r2SCAN+U predicts that monoclinic HfVO$_4$ [P2/c] has a V/N of 10.3 A^3/atom.
r²SCAN predicts that orthorhombic Cd$_2$ZnS$_3$ [Imm2] has a V/N of 23.3 A^3/atom.
r²SCAN predicts that tetragonal Ba$_2$CuSi$_2$O$_7$ [P$\bar{4}$2$_1$m] has a V/N of 15.3 A^3/atom. Experiment gives Ba2CuSi2O7 (P-421m) a volume of 15.19 Å³/atom (diffraction).
r²SCAN predicts that hexagonal La$_3$CoAlS$_7$ [P6$_3$] has a V/N of 22.8 A^3/atom.
r2SCAN+rVV10 gives tetragonal BaTe$_2$ [I4/mcm] a V/N of 38.6 A^3/atom.
r²SCAN predicts that tetragonal Sc$_2$IrO$_6$ [P4$_2$/mnm] has a V/N of 11.7 A^3/atom.
r²SCAN predicts that hexagonal Sr$_3$MnN$_3$ [P6$_3$/m] has a V/N of 19.0 A^3/atom.
r²SCAN gives Li4RuH6 [R-3c] a V/N of 8.5 A^3/atom.
r²SCAN predicts that trigonal Ba$_4$Nb$_2$O$_9$ [P$\bar{3}$m1] has a V/N of 16.9 A^3/atom.
r²SCAN predicts that SrSi7N10 [Pc] has a V/N of 11.8 A^3/atom.
r²SCAN gives rhombohedral Na$_4$RuH$_6$ [R$\bar{3}$c] a V/N of 12.1 A^3/atom.
r²SCAN predicts that normal spinel Mg2TiO4 [Fd-3m] has a V/N of 10.5 A^3/atom.
r²SCAN predicts that orthorhombic LiP$_5$ [Pna2$_1$] has a V/N of 19.3 A^3/atom. Experimentally, LiP5 (Pna21) has a volume of 18.74 Å³/atom (diffraction).
r²SCAN gives trigonal YAg$_2$ScO$_4$ [P$\bar{3}$m1] a V/N of 15.2 A^3/atom.
r2SCAN+rVV10 predicts that orthorhombic SrAg$_2$SiSe$_4$ [I222] has a V/N of 24.6 A^3/atom.
r2SCAN+U predicts that cubic NaWO$_3$ [Pm$\bar{3}$m] has a V/N of 11.7 A^3/atom. In the lab, it shows a volume of 11.41 Å³/atom (diffraction).